First-principles data

Compound & Space group & Case & Functional & Remark & Volume per atom [Å³/atom] & measured \\
\hline
HfAg5 & P4/mmm & - & vdW-DF2 & - & 20.5 & - \\
InCu$_{4}$La & F$\bar{4}$3m, #216 & - & WC & - & 16.4 & - \\
AlCuMo$_{6}$ & Pm$\bar{3}$, #200 & - & PET-MAD-S 1.6 (machine-learned potential) & - & 14.8 & - \\
Ag2PbSe2Te & Cmc21 & - & PBEsol & - & 29.6 & - \\
Mg2Cd2HgTe5 & R3m & - & HSE06 & - & 34.7 & - \\
BiInS$_{2}$ & C2/m, #12 & at 8 GPa & PBEsol & - & 21.8 & - \\
SnKH & P2$_{1}$/m, #11 & - & vdW-DF-C09 & - & 26.4 & - \\
MnP-type PtGe & Pnma & -0.75% biaxial strain in the (100) plane & HSE12s+SOC & - & 16.0 & unstrained PtGe (Pnma): volume = 16.14 Å³/atom (diffraction) \\
CuFr$_{2}$Br$_{5}$ & P4/mmm, #123 & - & HSE06 & doubtful: it relaxed to a cell whose proportions differ from the given one's by over 8% & 41.1 & - \\
Zn$_{2}$PbRbCsS$_{4}$ & Cm, #8 & - & PBEsol & - & 26.1 & - \\
Hg2TeSe & Pmn21 & - & BEEF-vdW & - & 35.6 & - \\
InCo$_{2}$Hf & Fm$\bar{3}$m, #225 & - & PBEsol & - & 14.6 & - \\
Na2LiTlI4 & Cmmm & +0.5% biaxial strain in the (010) plane & LDA & - & 31.3 & - \\
TaReS2Se2 & P3m1 & - & rVV10 & - & 20.6 & - \\
IrNbP & P$\bar{6}$2m, #189 & - & PBEsol & - & 14.3 & - \\
Sb$_{2}$O$_{5}$ & C2/c, #15 & - & r²SCAN-L & - & 11.6 & volume = 11.37 Å³/atom (diffraction) \\